Compound; Space group; System; Method; Remark; Result; measured
ZrNiSi2; Pmn2_1, no. 31; -1.5% (100) biaxial strain; GGA-PBE; -; "density of states within about 0.2 eV of the Fermi level 0.278 states/eV per atom; energy relative to the unstrained cell 4.524 meV/atom; mean in-plane stress, positive in tension -3.491 GPa"; -
FeAgGa2; Amm2, no. 38; -; GGA-PBE; -; "density of states within about 0.2 eV of the Fermi level 0.583 states/eV per atom; mean Fermi velocity 3.492 10⁵ m/s; spin polarisation near the Fermi level -53.77 %; largest spin moment on one atom 2.391 μB"; -
TiCo2Al; P4/mmm; -; LAK; doubtful; "density of states within about 0.2 eV of the Fermi level 0.326 states/eV per atom; mean Fermi velocity 4.939 10⁵ m/s; spin polarisation near the Fermi level 63.54 %; largest spin moment on one atom 1.061 μB"; TiCo2Al (Fm-3m): ordered moment 0.35 μB (for Co)
titanium(IV) sulfide; P-3m1, no. 164; -; PBE+D3(BJ); -; "density of states within about 0.2 eV of the Fermi level 0.182 states/eV per atom; mean Fermi velocity 3.386 10⁵ m/s; shear modulus (Hill average) 35.51 GPa; Young's modulus (Hill average) 84.69 GPa; elastic constant C11 147.4 GPa; elastic constant C12 28.51 GPa"; -
SrAgMnAs2; I-4m2, no. 119; fixed SrCuMnAs2 cell; r²SCAN; -; "density of states within about 0.2 eV of the Fermi level 0.242 states/eV per atom; spin polarisation near the Fermi level 73.71 %; largest spin moment on one atom 3.996 μB"; -
PbGe7; Pmm2, no. 25; -; GFN1-xTB (tight binding); -; "density of states within about 0.2 eV of the Fermi level 0.051 states/eV per atom; shear modulus (Hill average) 26.53 GPa; Young's modulus (Hill average) 69.86 GPa; Poisson's ratio (Hill average) 0.317; longitudinal speed of sound in a polycrystal 4.171 km/s; transverse speed of sound in a polycrystal 2.160 km/s"; -
MnRu2Co; P3m1, no. 156; -; r²SCAN; -; "density of states within about 0.2 eV of the Fermi level 0.921 states/eV per atom; mean Fermi velocity 3.624 10⁵ m/s; spin polarisation near the Fermi level -12.45 %; largest spin moment on one atom 2.894 μB"; -
TaMoP2Cl2; P-6m2, no. 187; -; WC; -; density of states within about 0.2 eV of the Fermi level 0.658 states/eV per atom; -
Sb; Pm-3m; at 2 GPa; LDA+SOC; doubtful; density of states within about 0.2 eV of the Fermi level 0.467 states/eV per atom; -
B8 aluminium phosphide; -; -0.5% (0001) biaxial strain; LDA; -; "density of states within about 0.2 eV of the Fermi level 0.176 states/eV per atom; mean Fermi velocity 5.759 10⁵ m/s; energy relative to the unstrained cell 0.545 meV/atom; mean in-plane stress, positive in tension -1.229 GPa"; -
LaCu3Pt2; P6/mmm, no. 191; uniaxial strain ∥ [1-100]: +1.6%, transverse dimensions constant; GGA-PBEsol; -; "density of states within about 0.2 eV of the Fermi level 0.282 states/eV per atom; energy relative to the unstrained cell 2.453 meV/atom; uniaxial stress, positive in tension 3.238 GPa"; -
Ru4GeC3; R3m; -; GGA-PBE; -; density of states within about 0.2 eV of the Fermi level 0.701 states/eV per atom; -